compound & space group & system & lab value & functional & remark & result \\
\hline
C$_{12}$H$_{12}$N$_{2}$Te$_{2}$ & P$\bar{1}$, triclinic & - & - & rVV10 & - & harmonic mean of the directional hole effective masses 1.053 m_0 \\
Li$_{2}$HgSiSe$_{4}$ & I$\bar{4}$2m, tetragonal & - & - & vdW-DF2 & - & softest optical mode frequency at q = 0 (negative if unstable) 40.63 cm⁻¹ \\
Sc4TiAsTe2 & P2/m & - & - & PBEsol+SOC & not the ground state & N(E) within ~0.2 eV of E$_{F}$ 0.713 states/eV per atom; maximum local spin moment 1.504 μ_B; largest absolute orbital contribution to an atom's magnetic moment 0.023 μ_B \\
silver copper chloride Ag$_{4}$CuCl$_{5}$ & R3m, rhombohedral & under biaxial strain of +0.8% in the (0001) plane & - & r²SCAN & - & computed smallest direct gap 0.511 eV \\
ordered Mg$_{0.25}$Cd$_{0.75}$Se$_{0.25}$Te$_{0.75}$ & R3m, rhombohedral & - & - & r²SCAN & - & effective mass of electrons 0.12 m_0 \\
A15 V3Sn & Pm-3n & -3.6% uniaxial strain along [111] & - & PBEsol & - & N(E) within ~0.2 eV of E$_{F}$ 1.385 states/eV per atom; E$_{strain}$ 1.484 meV atom⁻¹; tension-positive uniaxial stress -2.274 GPa \\
Cd4SSe2Te & I-42m & - & - & PBEsol & - & elastic modulus C$_{33}$ 63.88 GPa; elastic modulus C$_{44}$ 23.14 GPa; ν$_{H}$ 0.362; longitudinal wave velocity of the polycrystalline aggregate 3.613 km s⁻¹; shear sound speed (polycrystalline) 1.679 km s⁻¹; Debye temperature Θ$_{D}$ from the average sound velocity 184.4 K \\
Ba$_{2}$TbSbO$_{6}$ & Fm$\bar{3}$m, cubic & - & volume = 15.09 Å³/atom (diffraction) & PBEsol & - & average volume per atom 15.0 Å3/atom \\
Ni$_{4}$Cu$_{3}$ intermetallic & I4/mmm, tetragonal & - & - & PBEsol & - & average volume per atom 10.7 Å3/atom \\
rubidium lithium copper arsenide RbLiCuAs & P2$_{1}$/m, monoclinic & under biaxial strain of +3% in the (001) plane & - & TASK & doubtful & harmonic mean of the directional hole effective masses 0.553 m_0 \\
InAl$_{5}$As$_{3}$P$_{3}$ & P3m1, trigonal & - & - & r2SCAN50 & - & computed smallest direct gap 4.559 eV \\
tantalum tungsten molybdenum carbide TaWMo$_{2}$C$_{4}$ & P3m1, trigonal & under biaxial strain of +2% in the (0001) plane & - & r²SCAN & - & average volume per atom 11.0 Å3/atom \\
titanium molybdenum silicide Ti$_{5}$MoSi$_{2}$ & P$\bar{4}$m2, tetragonal & - & - & PET-OMat-S (machine-learned potential) & - & softest optical mode frequency at q = 0 (negative if unstable) 146.3 cm⁻¹ \\
Si (silicon) & C2/m, monoclinic & - & Si (Fd-3m): smallest direct gap = 3.4 eV (298 K, at Γ) & r2SCAN0 & - & computed smallest direct gap 1.858 eV \\
Fe5PtPdNi & Imma & - & - & GAM & doubtful: it includes the strain energy of another functional's geometry & ΔE vs. Amm2 order -0.597 meV atom⁻¹ \\
MgLa2FeO6 & C2/m & at 6 GPa & - & r²SCAN & doubtful & total magnetic moment per atom 0.20 μ_B/atom \\